DFT results

At the DFT (PBEsol) level, a P(N) center (site 2 of 2) in TaMoN₂ in P3̄m1, #164 (4.17% P) shows an electronic DOS in a window of about ±0.4 eV centered on the Fermi energy of 0.416 states/eV per atom.

At the r2SCAN+D3(BJ) level, a two-dimensional structure of rhombohedral Bi₂Te₃ in R3̄m, #166 (1 layer) shows an IP of 5.62 eV. When Bi2Te3 (R-3m) is measured, the ionisation energy is 5.3 eV (photoemission threshold).

At the DFT (LDA) level, the (100) Ru₃Rh₄ surface in C2/m, #12 (4.5 Å film) shows a calculated electronic band gap of 0.00 eV.

According to PET-OMAD-S (machine-learned potential), CuSnP₂ in I4̄2d, #122 has a lowest Γ-point phonon frequency excluding acoustic modes (imaginary reported as negative) of 66.32 cm^-1.

At the PBEsol+D3 level, the (0001) alpha-quartz SiO₂ surface in P3₂21, #154 (9.1 Å film) shows an IP of 8.37 eV. As measured, SiO2 (amorphous) has an ionisation energy of 9.4 eV.

According to DFT (r2SCAN), BiSeI in Pnma, #62 has a length of lattice vector a of 8.957 Å, a unit cell dimension b of 4.258 Å, a length of lattice vector c of 11.04 Å, a density ρ of 6.545 g/cc, a mean nearest-neighbour distance of 2.889 Å and a closest atom–atom distance of 2.718 Å. As measured, it has a = 8.707, b = 4.22, c = 10.584 Å (on the paper's own axes) and a density of 7.16 g/cm³ (298 K, X-ray).

At the hybrid DFT (HSE06) level, CdBiO2Br in P21/m shows a calculated electronic band gap of 3.68 eV. In experiments on CdBiO2Br (alloy, I4/mmm), the band gap is 2.76 eV (nanostructure, diffuse reflectance).

At the DFT (PBEsol) level, a Hᵢ× center in Y₂Sc₂InN₅ in C2/m, #12 (30-atom cell, from the pure elements) (remark: doubtful: it includes the strain energy of another functional's geometry) shows a formation energy E_f of 0.53 eV.

At the DFT (PBEsol) level, a (100)-oriented surface of anhydrite (CaSO₄) in Cmcm, #63 (3.5 Å film) shows a calculated electronic band gap of 5.18 eV.

According to HSE06@PBE, GeSn3Si2N8 in Pm has a calculated electronic band gap of 2.66 eV.

At the DFT (PBEsol) level, a Hf(Lu) center in rock-salt LuBi (12.5% Hf) shows an electronic DOS in a window of about ±0.4 eV centered on the Fermi energy of 0.249 states/eV per atom.

At the SCAN level, the (110) surface of Sc2GaAlN4 in P4/mmm (4.3 Å film) shows a CBM depth below vacuum of 3.10 eV.